DFT results

6H-Ba3FeRu2O9 by r2SCAN+U -> modulus of rigidity 67.0 GPa, Young modulus 172 GPa, Poisson's ratio σ 0.28, mass density 6.70 g cm⁻³, K 131 GPa, universal anisotropy 0.13
BaPd(PO4)2 (C2/m) by r²SCAN -> modulus of rigidity 41.3 GPa, Young modulus 104 GPa, Poisson's ratio σ 0.26, mass density 4.47 g cm⁻³, K 63.6 GPa, universal anisotropy 0.90
BaCuZnSi2 (I-4m2) by r²SCAN -> modulus of rigidity 50.9 GPa, Young modulus 124 GPa, Poisson's ratio σ 0.22, mass density 5.48 g cm⁻³, K 74.6 GPa, universal anisotropy 0.40
Ba3CdTa2O9 (P-3m1) by r²SCAN -> modulus of rigidity 73.8 GPa, Young modulus 190 GPa, Poisson's ratio σ 0.28, mass density 7.84 g cm⁻³, K 146 GPa, universal anisotropy 0.01
C8H12Cu2O8P2 (P2_1/c) by r2SCAN+rVV10 -> modulus of rigidity 15.0 GPa, Young modulus 38.9 GPa, Poisson's ratio σ 0.30, mass density 2.41 g cm⁻³, K 30.3 GPa, universal anisotropy 2.4
Sr5As3F (I4/mcm) by r2SCAN+rVV10 -> modulus of rigidity 26.6 GPa, Young modulus 66.1 GPa, Poisson's ratio σ 0.24, mass density 4.45 g cm⁻³, K 42.6 GPa, universal anisotropy 0.19
Ag3RuF7 (Cm) by r²SCAN -> modulus of rigidity 16.2 GPa, Young modulus 43.1 GPa, Poisson's ratio σ 0.33, mass density 6.11 g cm⁻³, K 32.9 GPa, universal anisotropy 1.8
ScNb2Rh9 (P4/mmm) by r²SCAN -> modulus of rigidity 137 GPa, Young modulus 345 GPa, Poisson's ratio σ 0.26, mass density 11 g cm⁻³, K 244 GPa, universal anisotropy 0.36
Ag2In (Cmcm) by r²SCAN -> modulus of rigidity 27.1 GPa, Young modulus 73.5 GPa, Poisson's ratio σ 0.35, mass density 9.67 g cm⁻³, K 84.2 GPa, universal anisotropy 0.12
Zr2Rh5Sn (Pbam) by r²SCAN -> modulus of rigidity 95.1 GPa, Young modulus 247 GPa, Poisson's ratio σ 0.30, mass density 10.6 g cm⁻³, K 206 GPa, universal anisotropy 0.25
Sc2CuAl9 (P4/mmm) by r²SCAN -> modulus of rigidity 59.6 GPa, Young modulus 148 GPa, Poisson's ratio σ 0.24, mass density 3.36 g cm⁻³, K 95.4 GPa, universal anisotropy 0.09
Mg6GeO8 (Fm-3m) by r²SCAN -> modulus of rigidity 113 GPa, Young modulus 272 GPa, Poisson's ratio σ 0.20, mass density 3.90 g cm⁻³, K 151 GPa, universal anisotropy 0.15
B19 MoRh (Pmma) by r²SCAN -> modulus of rigidity 138 GPa, Young modulus 356 GPa, Poisson's ratio σ 0.29, mass density 11.4 g cm⁻³, K 287 GPa, universal anisotropy 0.25
Ni5GaSb (P4/mmm) by r²SCAN -> modulus of rigidity 65.1 GPa, Young modulus 173 GPa, Poisson's ratio σ 0.33, mass density 8.90 g cm⁻³, K 167 GPa, universal anisotropy 1.6
AgI-IV by r2SCAN+rVV10 -> modulus of rigidity 6.4 GPa, Young modulus 17.2 GPa, Poisson's ratio σ 0.34, mass density 6.27 g cm⁻³, K 17.1 GPa, universal anisotropy 1.4 [expt.: AgI (P63mc): bulk modulus 24 GPa (295 K); AgI (wurtzite, P63mc): shear modulus 4.39 GPa (298 K, Hill average of measured single-crystal constants, ultrasonic pulse); AgI (β, P63mc): Young's modulus 12 GPa, Poisson's ratio 0.4; AgI (β, wurtzite, P63mc): density 5.67 g/cm³]
cubic SrZrO3 (Pm-3m) by r²SCAN -> modulus of rigidity 97.6 GPa, Young modulus 245 GPa, Poisson's ratio σ 0.25, mass density 5.28 g cm⁻³, K 167 GPa, universal anisotropy 0.31 [expt.: density 5.48 g/cm³ (cubic perovskite, pycnometry); SrZrO3 (Pnma): Poisson's ratio 0.25, bulk modulus 157 GPa (powder, quoted from McKnight et al. and Knight and Bull); SrZrO3 (perovskite, Pnma): Young's modulus 169.5 GPa (ceramic, pressureless sintered, nanoindentation)]
KAgS (Pnma) by r2SCAN+rVV10 -> modulus of rigidity 6.4 GPa, Young modulus 17.0 GPa, Poisson's ratio σ 0.33, mass density 3.25 g cm⁻³, K 14.7 GPa, universal anisotropy 2.3
ordered Sr0.75Ca0.25Rh2 (R3m) by r²SCAN -> modulus of rigidity 40.5 GPa, Young modulus 109 GPa, Poisson's ratio σ 0.35, mass density 8.37 g cm⁻³, K 122 GPa, universal anisotropy 0.04
Ti2Ta3Nb2 (C2/m) by r²SCAN -> modulus of rigidity 45.8 GPa, Young modulus 126 GPa, Poisson's ratio σ 0.37, mass density 11 g cm⁻³, K 166 GPa, universal anisotropy 0.18
C36H34N2NiO6 (P-1) by r2SCAN+rVV10 -> modulus of rigidity 7.4 GPa, Young modulus 19.0 GPa, Poisson's ratio σ 0.29, mass density 1.45 g cm⁻³, K 13.0 GPa, universal anisotropy 5.0
ErCu4Cd (F-43m) by r²SCAN -> modulus of rigidity 56.1 GPa, Young modulus 145 GPa, Poisson's ratio σ 0.30, mass density 9.88 g cm⁻³, K 118 GPa, universal anisotropy 0.12
Pd3In (Pm-3m) by r²SCAN -> modulus of rigidity 38.5 GPa, Young modulus 107 GPa, Poisson's ratio σ 0.39, mass density 11.3 g cm⁻³, K 161 GPa, universal anisotropy 3.2
NaCoH2BP2O9 (P2_1/c) by r2SCAN+U -> modulus of rigidity 33.3 GPa, Young modulus 85.2 GPa, Poisson's ratio σ 0.28, mass density 2.94 g cm⁻³, K 61.5 GPa, universal anisotropy 0.62 [expt.: NaCoH2BP2O9 (monoclinic): density 2.905 g/cm³ (calculated from X-ray cell)]
SrCa2Zn4 (Immm) by r²SCAN -> modulus of rigidity 11.6 GPa, Young modulus 31.3 GPa, Poisson's ratio σ 0.35, mass density 3.96 g cm⁻³, K 33.4 GPa, universal anisotropy 1.9
YFeSi2 (P21/m) by r²SCAN -> modulus of rigidity 75.6 GPa, Young modulus 182 GPa, Poisson's ratio σ 0.20, mass density 5.12 g cm⁻³, K 102 GPa, universal anisotropy 0.37
Ti2Mo5 (R-3m) by r²SCAN -> modulus of rigidity 73.5 GPa, Young modulus 198 GPa, Poisson's ratio σ 0.35, mass density 8.74 g cm⁻³, K 220 GPa, universal anisotropy 0.78
C14H16FeN2O6 (P2_1/c) by r2SCAN+rVV10 -> modulus of rigidity 8.9 GPa, Young modulus 23.6 GPa, Poisson's ratio σ 0.33, mass density 1.74 g cm⁻³, K 18.8 GPa, universal anisotropy 1.6
ordered Ta0.75Nb0.25C (Cmmm) by r²SCAN -> modulus of rigidity 228 GPa, Young modulus 557 GPa, Poisson's ratio σ 0.22, mass density 12.7 g cm⁻³, K 333 GPa, universal anisotropy 0.25
Sr4CuFe3O12 (Im-3m) by r2SCAN+U -> modulus of rigidity 89.3 GPa, Young modulus 223 GPa, Poisson's ratio σ 0.25, mass density 5.68 g cm⁻³, K 148 GPa, universal anisotropy 0.12
ErPdSi (Pmmn) by r²SCAN -> modulus of rigidity 59.7 GPa, Young modulus 154 GPa, Poisson's ratio σ 0.29, mass density 9.17 g cm⁻³, K 124 GPa, universal anisotropy 0.18
TaCrIr2 (P4/mmm) by r²SCAN -> modulus of rigidity 145 GPa, Young modulus 369 GPa, Poisson's ratio σ 0.27, mass density 17.3 g cm⁻³, K 270 GPa, universal anisotropy 0.38
V2O5 (C2/m) by r²SCAN -> modulus of rigidity 34.6 GPa, Young modulus 87.9 GPa, Poisson's ratio σ 0.27, mass density 3.38 g cm⁻³, K 32.4 GPa, universal anisotropy 4.5 [expt.: V2O5 (Pmmn): bulk modulus 50 GPa; V2O5 (orthorhombic, Pmmn): density 3.35 g/cm³ (theoretical density)]